Computed values

1. Ruddlesden-Popper Fe3Sr4O10: DFT (r2SCAN) cell volume per atom 12.0 Å3/atom
2. monoclinic RhSrSb (P2_1/c, No. 14): r2SCAN+rVV10 net magnetic moment μ 0.00 μ_B/atom
3. rhombohedral TiCr3Mg2S8 (R-3m, No. 166): r2SCAN+DMFT at 600 K relative DMFT spectral weight of the magnetic ions at the poorer gap edge (taken as 0 for no gap or a gap set by a wide band) 45 %
4. (10-12) hexagonal Sc4SiN3 surface (P6_3/mmc, No. 194): DFT (r2SCAN) specific surface energy 1.86 J m-2
5. orthorhombic MgCaF4 (Cmc2_1, No. 36): hybrid DFT (HSE06) calculated electronic band gap 9.07 eV
6. (101) tetragonal Cr2Ba2CsF11 surface (I4/mmm, No. 139): r2SCAN+U specific surface energy 0.38 J m-2
7. tetragonal Na3PS4 (P-42_1c, No. 114): hybrid DFT (HSE06) calculated electronic band gap 3.32 eV; vs lab value: band gap 4.05 eV (powder, UV-vis diffuse reflectance)
8. Zn2TeSe (R3m): DFT (r2SCAN) crystal density 5.46 g/cm3, formation energy ΔEcp relative to the most competing phases 31 meV/atom, cohesion energy 2.61 eV per atom
9. FeCoSi2 (P21): PBEsol+DMFT at 600 K with a fixed double counting, paramagnetic energy gap from paramagnetic DMFT 0.0 eV, DMFT mass enhancement 1/Z 1.58, DMFT Sommerfeld coefficient Cel/T per formula unit 15.2 mJ/(mol K²), highest DMFT-calculated instantaneous local moment along the quantization axis 1.64 Bohr magnetons, maximum persistent local magnetic moment along one axis in the paramagnetic state (DMFT) 0.42 Bohr magnetons
10. cubic Ni4MnCe (F-43m, No. 216): DFT (r2SCAN) maximum magnetic moment on an individual atom 4.12 Bohr magnetons, μ_0M_s 0.71 T, absolute spin polarisation at the Fermi level 49 %, energy advantage of parallel spin alignment over the best alternative arrangement 100 meV per magnetic atom; vs lab value: saturation moment per atom 0.8233 μB (cubic MgCu4Sn-type, 2 K, magnetization)
11. PaUC2 (R-3m): DFT (r2SCAN) incompressibility 150 GPa
12. cubic ordered Zr0.5Ti0.5Co (Fm-3m, No. 225), double counting: fixed, bands: pbesol, kelvin: 600: PBEsol+DMFT at 600 K with a fixed double counting relative DMFT spectral weight of the magnetic ions at the poorer gap edge (taken as 0 for no gap or a gap set by a wide band) 0.00 %
13. švenekite (CaH4As2O8), (1-21)-oriented surface: r2SCAN+rVV10 specific surface energy 0.53 J m-2
14. Sr4H7 (Pm): DFT (r2SCAN) (remark: the magnetic order is undecided) net magnetic moment μ 0.09 μ_B/atom
15. triclinic MoHf2O6 (P-1, No. 2): r2SCAN+U incompressibility 239 GPa
16. cubic Ga2Ti3O (P4_132, No. 213): DFT (r2SCAN) net magnetic moment μ 0.00 μ_B/atom